DFT results

According to hybrid DFT (HSE06), AlBN2 (P3m1) (-2.4% biaxial strain in the (0001) plane) (remark: doubtful: it includes the strain energy of another functional's geometry) has an E(ε) − E(0) of 5.591 meV/atom. At the DFT-LDA level, a sheet of CdZnCl4 shows an E_vac − E_VBM of 8.16 eV. At the PET-MAD-S 1.6 (machine-learned potential) level, α-NaS (-2% uniaxial strain along [1-100]) shows an E(ε) − E(0) of 1.116 meV/atom and a stress along the uniaxial loading direction (positive for tension) of -0.830 GPa. At the DFT (r2SCAN) level, CsHgIBr2 (P4/mmm) shows an electronic density of states near the Fermi level (within about 0.2 eV) of 0.123 states/eV per atom. At the MACE-MPA-0 (machine-learned potential) level, an atomically thin sheet of Br6 Cd1 Ni2 (+2% uniaxial strain in its plane, at right angles to a shortest lattice vector, other dimensions held) shows an E(ε) − E(0) of 1.828 meV/atom and a σ2D (uniaxial, tensile positive) of 0.676 N/m. According to DFT (PBEsol), Mn2FeNi (P4mm) (+4.5% uniaxial strain along [100], other dimensions held) (remark: doubtful) has an average nearest-neighbor distance of 2.449 Å, a distance from iron to the closest atom in its first coordination shell of 2.449 Å and a longest Fe–neighbour distance in the first coordination sphere of 2.559 Å. At the MACE-MPA-0+D3(BJ) (machine-learned potential) level, O2 Pb1 Te1 Ti1 (P4/mmm) shows an average volume per atom of 18.0 A^3/atom. At the optB88-vdW level, C5 Ge1 Si4 (R3m) (remark: doubtful: it includes the strain energy of another functional's geometry) shows an E_f of -0.15 eV/atom. At the DFT (PBE) level, Ba2 Hf1 O6 Ti1 (Fm-3m) shows an E_f of -3.26 eV/atom. According to HSEsol, K1 La1 O6 Ti2 (P4/mmm) (P4/mmm order with 33% unlike pairs) has a calculated bandgap of 3.36 eV. At the MACE-MPA-0 (machine-learned potential) level, TiO2(B) (C2/m) (-1.2% biaxial strain in the (010) plane) shows an average volume per atom of 12.1 A^3/atom. As measured, unstrained TiO2 (P42/mnm) has a volume of 10.39 Å³/atom (diffraction). According to DFT (PBEsol), HfZrC2 (R-3m) (+3.6% shear strain between [0001] and [1-100]) has an electronic density of states near the Fermi level (within about 0.2 eV) of 0.144 states/eV per atom, an E(ε) − E(0) of 9.660 meV/atom and a shear stress σs of 6.838 GPa. At the DFT (PBE) level, a sheet of Bi4SSe5 shows a me* of 0.12 m0. At the DFT (PBEsol) level, Cd3 S2 Se1 (P3m1) (-3% biaxial strain in the (10-10) plane, other dimensions held) shows a calculated bandgap of 0.77 eV. At the PBE+U level, Gd2Ni12P7 (P-6) shows a maximum spin magnetic moment on a single atom of 6.900 μ_B. At the PBE+rVV10L level, an atomically thin sheet of Se2 Ti1 shows a calculated bandgap of 0.53 eV.